Simulation summary

Within SCAN, Ba$_2$Au$_6$SiGe (space group P4mm) is found to have a D(E) averaged from about 0.2 eV below to about 0.2 eV above E$_F$ of 0.456 states/eV per atom.

Within DD-RSH-CAM, RbBrI$_6$ (space group C2/m) (at the lattice parameters of CsBrI$_6$) is found to have a calculated direct band gap of 2.337 eV.

RuIr$_2$Si$_2$ (space group P-3m1) was studied in TM, where its calculated VBM–CBM gap equals 0.0 eV.

HfAu$_4$Zn (space group F-43m) was studied in PBEsol, where its Voigt-Reuss-Hill Poisson ratio ν$_{VRH}$ equals 0.403, its longitudinal sound velocity v$_l$ (polycrystalline) equals 3.558 km s⁻¹, its S-wave velocity of the polycrystalline material equals 1.432 km s⁻¹ and its θ$_D$ from elastic constants equals 183.9 K.

antiperovskite Sr$_3$SnO (ε$_{biax}$ = -1% in the (001) plane) was studied in LDA, where its calculated VBM–CBM gap equals 0.0 eV.

Fe$_3$Ni (space group R-3m) was studied in PBEsol, where its magnetic moment equals 2.0 Bohr magnetons per atom.

Within PBEsol, TaNb$_3$Mo$_3$Al (space group R3) is found to have an E$_f$ of -0.1 eV/atom.

Hf$_3$ZrC$_2$ (space group Pm) (+2% uniaxial deformation along [010]) was studied in r2SCAN, where its elastic strain energy equals 4.495 meV atom⁻¹ and its uniaxial stress (tension positive) equals 4.222 GPa.

Within r2SCAN, VCuCd$_2$ (space group P4/mmm) (at the lattice parameters of VCuGa$_2$) (remark: doubtful: a control may not isolate what it is meant to, or may not be quite as described) is found to have a Voigt–Reuss–Hill shear modulus of 81.41 GPa, a Young's modulus (Voigt–Reuss–Hill average) of 223.0 GPa, an elastic constant C$_{11}$ of 341.1 GPa, an elastic constant C$_{12}$ of 251.1 GPa, an elastic constant C$_{13}$ of 265.4 GPa and an elastic constant C$_{33}$ of 314.6 GPa.

MnAu$_5$ (space group Pmmn) (FM) was studied in SCAN, where its magnetic moment equals 0.8 Bohr magnetons per atom.

Within HSE06, Mg$_3$Cd$_2$ZnSe$_6$ (space group P-4m2) is found to have a calculated direct band gap of 2.565 eV and a harmonic average of the effective mass of holes over crystal directions of 0.445 mₑ.

Ru3CoPtNi (space group P4mm) was studied in PBEsol, where its volume per atom equals 13 Å³ per atom.

Ru$_2$PtAl$_3$ (space group Cmmm) was studied in HISS, where its calculated VBM–CBM gap equals 0.0 eV.

Within MACE-MPA-0 (machine-learned potential), Nb$_5$C$_4$N (space group R-3m) (2.5 GPa) is found to have a volume per atom of 11 Å³ per atom.

Hf$_2$Pt$_3$Cu$_3$ (space group Pmmm) was studied in HSE06, where its D(E) averaged from about 0.2 eV below to about 0.2 eV above E$_F$ equals 0.418 states/eV per atom.

LiH$_3$O$_2$ (space group C2/m) (ε$_{biax}$ = +1.5% in the (001) plane) was studied in HSE06+D3, where its CBM effective mass equals 0.56 mₑ.

Within SevenNet-l3i5 (machine-learned potential), Pd3Ni3GeSi5 (space group P4mm) (remark: doubtful: it relaxed to a cell whose proportions differ from the given one's by over 8%) is found to have an elastic constant C$_{11}$ of 155.3 GPa, an elastic constant C$_{12}$ of 159.8 GPa, an elastic constant C$_{13}$ of 124.7 GPa, an elastic constant C$_{33}$ of 258.2 GPa and an elastic constant C$_{44}$ of 40.43 GPa.

Within PBEsol, CePdAs$_2$ (space group P4/nmm) is found to have an elastic constant C$_{33}$ of 154.2 GPa, an elastic constant C$_{44}$ of 57.28 GPa, a Voigt-Reuss-Hill Poisson ratio ν$_{VRH}$ of 0.291, a longitudinal sound velocity v$_l$ (polycrystalline) of 4.556 km s⁻¹, a S-wave velocity of the polycrystalline material of 2.474 km s⁻¹ and a θ$_D$ from elastic constants of 306.2 K.

Within BEEF-vdW, MgHf$_2$Ni$_9$ (space group P4/mmm) (ε$_{biax}$ = +2.4% in the (001) plane, all other strains zero) is found to have a magnetic moment of 0.1 Bohr magnetons per atom.

Pb$_5$ZnSTe$_5$ (space group P3m1) was studied in PBEsol, where its harmonic average of the effective mass of holes over crystal directions equals 0.843 mₑ.

Within HSE06+D3, SiClF3 (space group Cmc21) (at 4 GPa) is found to have a calculated direct band gap of 8.211 eV.

Ag$_2$Ta$_2$Se$_5$S (space group Cm) ([010] axis strained by +2%, remaining dimensions unchanged) was studied in r2SCAN, where its mean distance to the closest neighbouring atom equals 2.597 angstrom, its minimum first-shell coordination distance d$_{min}$ of S equals 2.557 angstrom and its maximum distance from S to its first-shell neighbors equals 2.697 angstrom.

Within r2SCAN, Pd10SeS7 (space group P1) (-2% uniaxial strain along [010]) is found to have a unit cell dimension a of 4.551 angstrom, a unit-cell parameter b of 6.363 angstrom, a c of 10.82 angstrom, a crystallographic density D$_x$ of 7.412 g cm⁻³, a mean distance to the closest neighbouring atom of 2.345 angstrom and a minimum first-shell coordination distance d$_{min}$ of Pd of 2.329 angstrom.

Within PBEsol, TiAl$_2$ (space group P6$_4$22) is found to have a volume per atom of 16 Å³ per atom. As measured, TiAl2 (Cmmm) has a volume of 16.09 Å³/atom (diffraction).

Zr2CrWTa4C8 (space group P-1) (+3% biaxial strain in the (001) plane, other dimensions held) was studied in HSE06, where its magnetic moment equals 0.1 Bohr magnetons per atom.

Within WC, PbLiSeF (space group P4/nmm) is found to have a volume per atom of 19 Å³ per atom.

Within PBEsol, RuNiSi (space group P4/nmm) (at the lattice parameters of PtNiSi) is found to have a D(E) averaged from about 0.2 eV below to about 0.2 eV above E$_F$ of 1.136 states/eV per atom, a spin polarization ratio near the Fermi energy of -21.09 %, a Voigt–Reuss–Hill shear modulus of 43.78 GPa, a Young's modulus (Voigt–Reuss–Hill average) of 122.3 GPa, an elastic constant C$_{11}$ of 211.6 GPa and an elastic constant C$_{12}$ of 204.6 GPa.

Mn$_4$Co$_8$Sn$_3$Si (space group R-3m) was studied in r2SCAN, where its magnetic moment equals 1.3 Bohr magnetons per atom.

ZnSnO3 (space group R32) was studied in HSE06, where its volume per atom equals 11 Å³ per atom.

Within HSE06, BeNi$_2$Si (space group P4/mmm) is found to have a calculated VBM–CBM gap of 0.0 eV.

In$_3$Ga$_2$As$_3$Sb$_2$ (space group Imm2) was studied in r2SCAN, where its unit cell dimension a equals 4.322 angstrom, its unit-cell parameter b equals 4.339 angstrom, its c equals 30.56 angstrom, its crystallographic density D$_x$ equals 5.518 g cm⁻³ and its mean distance to the closest neighbouring atom equals 2.615 angstrom.

rhombohedral BiAlO3 (space group R3c) (+2.4% uniaxial strain along [11-20]) was studied in HSE06, where its calculated VBM–CBM gap equals 4.0 eV.